Simulation summary

ordered Sn0.2Ge0.2Si0.6 in R3m, rhombohedral by LDA -> density of states within about 0.2 eV of the Fermi level 0.059 states/eV per atom
ordered InP0.4As0.4Sb0.2 in R3m, rhombohedral by SevenNet-0 (machine-learned potential) -> bulk modulus 42 GPa
ordered Pb3SnSe1.5Te2.5 in Amm2, orthorhombic by GFN1-xTB (tight binding) -> volume 27.3 Å³ per atom
PbFCl-type BaFI, -1.5% uniaxial strain along [110] by r2SCAN (remark: doubtful) -> hole mass (harmonic mean over directions) 1.010 m_e
spinel Mg2VO4, spins alternating (001) planes by PBE+U (remark: doubtful: the average over energy may be far from the value at the Fermi level itself, and can even change the other way) -> density of states within about 0.4 eV of the Fermi level 0.375 states/eV per atom
CdZnSeTe in Pmm2 by LDA -> longest distance from Se to its first shell of neighbours 2.605 Å
Ag2CuGe in P3m1, trigonal, at 5 GPa by PBE -> volume 15.8 Å³ per atom
MgCo6Ge6 in P6/mmm, hexagonal, -3% biaxial strain in the (0001) plane by PBEsol -> density of states within about 0.4 eV of the Fermi level 0.584 states/eV per atom, mean in-plane stress, positive in tension -12.48 GPa
TaNbCN in Pmm2, orthorhombic, +2% uniaxial strain along [010] by AM05 -> computed band gap 0.00 eV
VMn in Pm-3m by WC (remark: doubtful) -> density of states within about 0.2 eV of the Fermi level 0.360 states/eV per atom
InAlPSb in R3m, +4.5% biaxial strain in the (0001) plane by LDA -> computed band gap 0.00 eV
SrHfSi3O9 in P-6c2, hexagonal, on the lattice of BaHfSi3O9 by HSE06@PBE -> computed smallest direct gap 6.487 eV
YScInN3 in P-3m1, trigonal, +3% biaxial strain in the (0001) plane by PBE -> volume 13.7 Å³ per atom
SnGeSb4Te8, sheet, +1% uniaxial strain along a shortest lattice vector by PBE -> ionization potential 4.80 eV
Li4GeCO6 in C2, monoclinic, at 16 GPa by PBEsol -> mean electron mass 1.49 electron masses
VNiSi in F-43m, cubic by PET-OMat-S (machine-learned potential) -> volume 13.6 Å³ per atom
Hf2AgIn in P4mm by LDA -> density 12.30 g/cm³, mean distance to the nearest neighbour 2.926 Å, lattice constant a 3.128 Å, lattice constant c 7.998 Å, mean distance from the Hf site to its 14 nearest neighbours 3.193 Å
ordered Hf0.75Zr0.25C in Cmmm, orthorhombic, -1.5% uniaxial strain along [100] by rev-vdW-DF2 -> density of states within about 0.2 eV of the Fermi level 0.135 states/eV per atom
MnP2GeS6, sheet, on the lattice of MnP2GeSe6 by PBE -> net moment 0.50 μB per atom
InCu7O4 in C2/m, monoclinic, +3.6% biaxial strain in the (001) plane by mBJ -> computed band gap 0.91 eV
Sn in Pm-3m, cubic, started as R-3m by PBE (remark: doubtful) -> energy relative to the Pm-3m structure -13.96 meV/atom
FeNiF4 in Cmmm, orthorhombic by HSEsol (remark: doubtful: the step to a band edge, which was taken from another method's bands, may not hold here) -> computed band gap 2.45 eV
SnMoSe4 in P-3m1, trigonal by RPBE -> density of states within about 0.4 eV of the Fermi level 0.272 states/eV per atom
h-BN, -1% uniaxial strain along [11-20] by rev-vdW-DF2 -> lattice constant a 2.508 Å, lattice constant c 6.544 Å, density 2.327 g/cm³, mean distance to the nearest neighbour 1.441 Å, shortest distance from B to its first shell of neighbours 1.441 Å, longest distance from B to its first shell of neighbours 1.449 Å [experiment: unstrained BN (hexagonal, P63/mmc): a = 2.5, c = 6.66 Å (298 K), density 2.2 g/cm³]
alpha-GeTe, -1% biaxial strain in the (0001) plane by PBE (remark: without LO-TO splitting) -> top optical phonon 149 cm⁻¹ [experiment: unstrained GeTe (rhombohedral ferroelectric, R3m): highest zone-centre phonon 127 cm⁻¹ (Raman scattering)]
YSc2InN4 in Pmm2, orthorhombic, +2% biaxial strain in the (001) plane by PET-OMAD-S (machine-learned potential) -> energy relative to the unstrained cell 11.42 meV/atom, mean in-plane stress, positive in tension 7.257 GPa
Li2BiNbO6 in R-3 by PBE -> energy of formation -1.84 eV per atom
tetrataenite (NiFe) by LDA -> net moment 1.45 μB per atom [experiment: Fe0.5Ni0.5 (alloy, Fm-3m): saturation moment per atom 1.65 μB (magnetisation)]
ordered Sc0.6In0.4N in I4/mmm, tetragonal by PET-OMat-S+D3(BJ) (machine-learned potential) (remark: without LO-TO splitting) -> top optical phonon 621 cm⁻¹
SnSSe in Cm, -1% biaxial strain in the (001) plane by r2SCAN+D3(BJ) -> volume 24.4 Å³ per atom
ordered GaTe0.25Se0.375S0.375 in Cm, monoclinic by PET-OMat-S+D3(BJ) (machine-learned potential) -> bulk modulus 29 GPa
MoReS4, sheet, +1.6% biaxial strain in its plane by PBEsol -> work function 4.48 eV